r2SCAN gives RuAl2Mo2C5 [R3m] a near-Fermi-level density of states (DOS, window half-width ≈ 0.2 eV) of 0.633 states/eV per atom. r2SCAN predicts that Ti4Ir2Si3Ge [Immm] has a calculated VBM–CBM gap of 0.00 eV. OFR2 gives NbCu2Al [P4/mmm] (remark: doubtful) a near-Fermi-level density of states (DOS, window half-width ≈ 0.2 eV) of 0.533 states/eV per atom and a mean Fermi velocity ⟨vF⟩ of 5.468 10⁵ m/s. SOGGA11 gives CoCu4Ag4 [I4/mmm, #139] (remark: not the ground state; doubtful: it includes the strain energy of another functional's geometry) a ΔEf of 0.21 eV atom⁻¹. SevenNet-l3i5 (machine-learned potential) gives Mg2CdSnSe4 [Pmm2, #25] an atomic volume of 23.4 Å³ per atom. r2SCAN+D3(BJ)-ATM+SOC predicts that Nb2W4C3N3 [P3m1, #156] has a near-Fermi-level density of states (DOS, window half-width ≈ 0.4 eV) of 0.248 states/eV per atom. OFR2 gives Ba3Ga2Ge2 [Immm] a near-Fermi-level density of states (DOS, window half-width ≈ 0.2 eV) of 0.360 states/eV per atom. In the lab, CuGaO2 (Pna21) shows an optical gap of 1.47 eV (at an unstated temperature, by diffuse reflectance, on a powder). CAM-B3LYP gives beta-CuGaO2 (uniaxial [001] strain of -2.4%) a calculated minimum direct energy gap of 4.508 eV and a median optical transition energy of 11.91 eV.